Simulation summary

formula; space group; system; theory; result; experimental value
Mg2SnSiN4; I-42m; at 3 GPa; DFT-r2SCAN; directionally averaged hole effective mass (harmonic mean) 1.375 m0; -
Ag2BaPd; Cmcm, #63; -; DFT-PBEsol; near-Fermi-level density of states (DOS, window half-width ≈ 0.2 eV) 0.379 states/eV per atom; -
Al3NiPtZnZr3; P-6, #174; -; MACE-MPA-0 (machine-learned potential); V/N 17 Å3/atom; -
Sr2CuF6; Cmce; -; DFT-r2SCAN; V/N 15 Å3/atom; volume 14.88 Å³/atom (diffraction)